Simulation summary

In3O4Br [#123], on the lattice of In3O4Cl / DFT-PBE (remark: doubtful) / N(E) within ~0.2 eV of EF: 0.043 states/eV per atom
Zr6NiTe2 [#189] / DFT (LDA) / N(E) within ~0.2 eV of EF: 0.608 states/eV per atom
B2 iron rhodium [#221] / DFT (LDA) / N(E) within ~0.2 eV of EF: 0.950 states/eV per atom / Fermi velocity averaged over the Fermi surface: 3.138 10⁵ m/s / spin polarization near the Fermi level: -77.37 % / maximum local spin moment: 3.176 Bohr magnetons [experiment: ordered moment = 3 μB (CsCl structure, for Fe, neutron scattering)]
face-centered cubic cobalt / DFT (r2SCAN) / N(E) within ~0.2 eV of EF: 0.667 states/eV per atom / Fermi velocity averaged over the Fermi surface: 5.389 10⁵ m/s / spin polarization near the Fermi level: -61.18 % / maximum local spin moment: 1.957 Bohr magnetons [experiment: Co (cubic close-packed (fcc), nanocrystalline, Fm-3m): ordered moment = 1.8 μB (film, 21.6 nm, for Co, 300 K, SQUID magnetometry)]
TaTiO4 [#65], -0.75% biaxial strain in the (100) plane / WC / N(E) within ~0.2 eV of EF: 0.533 states/eV per atom / spin polarization near the Fermi level: 44.54 % / maximum local spin moment: 0.417 Bohr magnetons
TiWSi4 [#38], -1.2% biaxial strain in the (001) plane / DFT-PBEsol / N(E) within ~0.2 eV of EF: 0.559 states/eV per atom / strain energy: 4.146 meV per atom / avg. in-plane stress (+ = tension): -3.530 GPa
ZnZr2 [#139], on the lattice of AuZr2 / DFT-PBEsol / N(E) within ~0.2 eV of EF: 1.101 states/eV per atom / Fermi velocity averaged over the Fermi surface: 3.142 10⁵ m/s
TaOS [#31] / DFT-PBE / N(E) within ~0.2 eV of EF: 0.435 states/eV per atom
Ti2SiGe [Pmma] / DFT (LDA) / N(E) within ~0.2 eV of EF: 0.569 states/eV per atom
1T-TiTe2 [P-3m1], -2.4% biaxial strain in the (0001) plane, other dimensions held / rev-vdW-DF2 / N(E) within ~0.2 eV of EF: 0.497 states/eV per atom / Fermi velocity averaged over the Fermi surface: 4.601 10⁵ m/s / strain energy: 11.13 meV per atom / avg. in-plane stress (+ = tension): -2.879 GPa
InGaNSb [#160] / DFT-PBEsol / N(E) within ~0.2 eV of EF: 0.241 states/eV per atom
MoNiGeSi [#11] / DFT-PBE / N(E) within ~0.2 eV of EF: 0.447 states/eV per atom